Within DFT-PBE, CoCuZn4Hg4 in Cmm2 is found to have an average volume per atom of 20.7 Å³/atom.
Within HSE06@PBE, TaPO5 in C2/c (-2.4% biaxial strain in the (100) plane) is found to have a calculated energy gap of 5.65 eV.
Within HSE06@PBE, ordered W0.5Mo0.5O3 in Pc, monoclinic (+2.4% [001]/[010] shear strain) is found to have a calculated minimum direct band gap of 3.402 eV.
Mg2ZrTiO6 in Fm-3m, cubic was studied in AM05, where its CBM effective mass equals 0.28 m₀.
Within DFT (r2SCAN), NaScZn4N4 in P2/m, monoclinic is found to have an average volume per atom of 11.4 Å³/atom.
Within optB86b-vdW, TiTaRuCu in F-43m, cubic (under an applied pressure of 2 GPa) is found to have a near-Fermi-level density of states (DOS, window half-width ≈ 0.2 eV) of 0.783 states/eV per atom and an avg. Fermi velocity v_F of 2.685 10⁵ m/s.
Within PBE+D3(BJ), W2Mo2Se5Te3 in P3m1, trigonal is found to have an average volume per atom of 21.4 Å³/atom.
In6P3As2Sb in P3m1, trigonal was studied in rev-vdW-DF2 (remark: doubtful: it includes the strain energy of another functional's geometry), where its formation energy equals -0.14 eV atom⁻¹.
Within GW (G0W0@PBEsol), MgZrO3 in P4mm is found to have a calculated energy gap of 3.74 eV.
Experimentally, PbSe2O5 (P21/c) has a = 4.515 Å (295 K, diffraction structure determination, on the paper's own axes). Experimentally, PbSe2O5 (monoclinic) has a density of 5.93 g/cm³ (X-ray diffraction). PbSe2O5 in P21/c, monoclinic was studied in DFT (r2SCAN), where its unit cell dimension a equals 4.569 angstrom, its lattice parameter b equals 9.533 angstrom, its c-axis lattice parameter equals 12.53 angstrom, its ρ equals 5.794 g/cm³, its mean nearest-neighbor separation equals 1.800 angstrom and its β angle of the conventional unit cell equals 110.8 deg.
SnGe2C in P3m1, trigonal was studied in rev-vdW-DF2, where its formation energy equals 0.42 eV atom⁻¹.
Within PBE0@PBE, a sheet of PbSnO2 (+2% biaxial strain in its plane) is found to have a calculated minimum direct band gap of 3.936 eV.